Formula & Symmetry & System & observed & Theory & Remark & Result \\
\hline
Cd₃MgS₂Se₂ & R3m & Ag replacing Mg (Ag_Mg), 1 in 4 & - & PBEsol+D3 & doubtful: the moment doesn't fit the electron count, so bands are partly filled on this k-mesh & calculated widest gap near the Fermi level 1.006 eV; calculated gap between filled and empty levels 0.000 eV \\
MgCd3SeTe3 & R3m & neutral Cd interstitial, 32-atom cell & - & HSE06 hybrid DFT & - & calculated widest gap near the Fermi level 0.516 eV; calculated gap between filled and empty levels 0.318 eV \\
2H-Se₂V & P6₃/mmc & neutral H in an interstitial position (Hᵢ), 24-atom cell & - & SCAN0 & doubtful & calculated widest gap near the Fermi level 1.213 eV; calculated gap between filled and empty levels 1.213 eV \\
monoclinic InO₄V & C2/m & Ti replacing In (Ti_In) (site 2 of 2), 1 in 4 & - & DFT (PBEsol) & doubtful & calculated widest gap near the Fermi level 2.591 eV \\
I₆Na₂SnSr & R3 & neutral Sr-site vacancy (V_Sr), 40-atom cell & - & DD-RSH-CAM & - & calculated widest gap near the Fermi level 2.995 eV; net spin moment of the cell 2 μB; largest spin moment on one atom 0.166 μB \\
B8 MgTe & - & Fe replacing Mg (Fe_Mg), 1 in 36 & undoped MgTe (zincblende, F-43m): band gap 3.4 eV (direct, low temperature) & ωB97X & doubtful: the step to a band edge, which was taken from another method's bands, may not hold here & calculated widest gap near the Fermi level 5.263 eV; calculated gap between filled and empty levels 5.263 eV \\
K2CoS2 & Ibam & Rb substituting for K, 1 in 12 & - & HISS & not the ground state & calculated widest gap near the Fermi level 3.487 eV; calculated gap between filled and empty levels 3.487 eV; net spin moment of the cell 18 μB; largest spin moment on one atom 2.636 μB \\
AsGa₈P₇ & R3 & neutral P-site vacancy (V_P) (site 1 of 3), 32-atom cell & - & HSE06 hybrid DFT & - & calculated widest gap near the Fermi level 0.456 eV; calculated gap between filled and empty levels 0.000 eV \\
Cs2SrMgBi2 & P-4m2 & neutral Cu interstitial, 24-atom cell & - & HLE16 & - & calculated widest gap near the Fermi level 1.040 eV; calculated gap between filled and empty levels 0.000 eV \\
hexagonal O₃W & P6₃/mcm & P replacing O (P_O) (next to 1 W), 1 in 18 & undoped O3W (P21/c): band gap 2.7 eV & HSE06 hybrid DFT & doubtful & calculated widest gap near the Fermi level 0.849 eV \\
BaCuO₇P₂ & P-1 & neutral O-site vacancy (V_O) (site 4 of 7), 44-atom cell & - & HSE06 hybrid DFT & - & calculated widest gap near the Fermi level 3.648 eV; calculated gap between filled and empty levels 3.648 eV; net spin moment of the cell 4 μB; largest spin moment on one atom 0.804 μB \\
Al₂As₃In & P1 & Ga replacing In (Ga_In) (site 2 of 2), 1 in 4 & - & HSE06 hybrid DFT & - & calculated widest gap near the Fermi level 1.829 eV; calculated gap between filled and empty levels 1.829 eV \\
O₆PbSrTi₂ & C2/m & - & Pb0.5Sr0.5TiO3 (alloy): optical gap 3.55 eV (film) & WC & - & calculated widest gap near the Fermi level 2.686 eV; calculated gap between filled and empty levels 2.686 eV \\
tialite (Al₂O₅Ti) & - & - & - & HSE06 hybrid DFT & - & calculated widest gap near the Fermi level 4.838 eV; calculated gap between filled and empty levels 4.838 eV \\
CuPPtS₂ & Cmc2₁ & Ni replacing Pt (Ni_Pt), 1 in 6 & - & HSE06 hybrid DFT & - & calculated widest gap near the Fermi level 0.379 eV; calculated gap between filled and empty levels 0.379 eV \\
Ba₄BrSbSe₂ & I4/mmm & - & - & HSE06 hybrid DFT & - & calculated widest gap near the Fermi level 1.179 eV; calculated gap between filled and empty levels 1.179 eV \\
CdHg₃S₈Zn₄ & P3m1 & Ga replacing Zn (Ga_Zn) (site 2 of 4), 1 in 12 & - & MS1 & - & calculated widest gap near the Fermi level 0.231 eV; calculated gap between filled and empty levels 0.000 eV \\
AgInSnTe4 & I-4 & Pb substituting for Sn, 1 in 5 & - & HSE06 hybrid DFT & - & calculated widest gap near the Fermi level 0.989 eV; calculated gap between filled and empty levels 0.989 eV \\
CrF₄Na₂ & P2₁/c & O replacing F (O_F) (3-fold site), 1 in 16 & - & HSE06 hybrid DFT & - & calculated widest gap near the Fermi level 3.435 eV; calculated gap between filled and empty levels 3.435 eV; net spin moment of the cell 15 μB; largest spin moment on one atom 3.315 μB \\
CsF₆HgSc & P312 & neutral Kr in an interstitial position (Krᵢ), 27-atom cell & - & TASK & - & calculated widest gap near the Fermi level 4.962 eV; calculated gap between filled and empty levels 4.962 eV \\
Bi₄Ge₃O₁₂ & I-43d & Ag replacing Ge (Ag_Ge), 1 in 6 & undoped Bi4Ge3O12 (eulytite, I-43d): band gap 4.1 eV (298 K, approximate value) & r2SCAN meta-GGA & - & calculated widest gap near the Fermi level 2.732 eV; calculated gap between filled and empty levels 0.000 eV \\
Mg₂O₃Zn & Cmmm & - & - & DFT (PBEsol) & - & calculated widest gap near the Fermi level 2.133 eV; calculated gap between filled and empty levels 2.133 eV \\
ZnSnSb2 & I-42d & V substituting for Sn, 1 in 8 & undoped ZnSnSb2 (chalcopyrite, I-42d): band gap 0.4 eV (298 K) & HSE06 hybrid DFT & doubtful: the moment doesn't fit the electron count, so bands are partly filled on this k-mesh & calculated widest gap near the Fermi level 0.742 eV; calculated gap between filled and empty levels 0.000 eV; net spin moment of the cell 1.75 μB; largest spin moment on one atom 2.244 μB \\
Ba₂O₅W & Pnma & Pt replacing W (Pt_W), 1 in 4 & undoped Ba2O5W (Pnma): band gap 3.9 eV (powder, UV-vis diffuse reflectance) & DSH & - & calculated widest gap near the Fermi level 1.823 eV; calculated gap between filled and empty levels 0.888 eV; net spin moment of the cell 2 μB; largest spin moment on one atom 0.644 μB \\